DFT results

| crystal | space group | case | observed | functional | remark | result |
|---|---|---|---|---|---|---|
| Zr7Hf2 | P-62m | titanium substituting for zirconium (11-fold site), 1 in 21 | - | r2SCAN | - | substitution energy 0.12 eV |
| Fr2MgSe2 | Ibam | - | - | HSE06 | - | calculated band gap 2.74 eV |
| (110)-oriented Zn4FeZr5 surface | P4/mmm | 9.2 Å film | - | r2SCAN | - | work function 4.07 eV |
| chalcopyrite silver gallium sulfide | I-42d | mercury substituting for silver, 1 in 8 | - | SCAN | doubtful: it includes the strain energy of another functional's geometry | substitution energy 1.40 eV |
| (11-20)-oriented CdTlSbBr6 surface | P312 | 7.1 Å film | - | rev-vdW-DF2 | - | calculated smallest direct gap 3.101 eV |
| ordered Al0.75Ga0.25Sb0.75As0.25 | R3m | - | - | r2SCAN | - | electron effective mass 0.14 m_e |
| Pt3TeS3Se2 | P3m1 | neutral Te vacancy, 36-atom cell, from the pure elements | - | r2SCAN+D3(BJ) | - | formation energy 1.66 eV |
| (110)-oriented Pd4Te surface | P-421c | 3.8 Å film | - | r2SCAN | - | calculated band gap 0.00 eV |
| (110)-oriented Cu2Au4Ba3 surface | C2/m | 8.5 Å film | - | LDA | - | work function 2.49 eV |
| tetragonal H4NBr | - | nanosheet, 1 layer | - | LDA | - | hole mass (harmonic mean over directions) 4.342 m_e |
| ordered In0.75Al0.25P | I-42m | zinc substituting for indium (site 1 of 2), 1 in 12 | In0.75Al0.25P (alloy, P63mc): band gap 2.05 eV (nanostructure, 300 K, cathodoluminescence) | HSE06 | - | calculated widest gap near the Fermi level 2.034 eV; calculated gap between filled and empty levels 0.000 eV |
| (101)-oriented CuPt3Co2 surface | P4/mmm | 10.4 Å film | - | EAM (force field) | - | surface energy 2.62 J/m2 |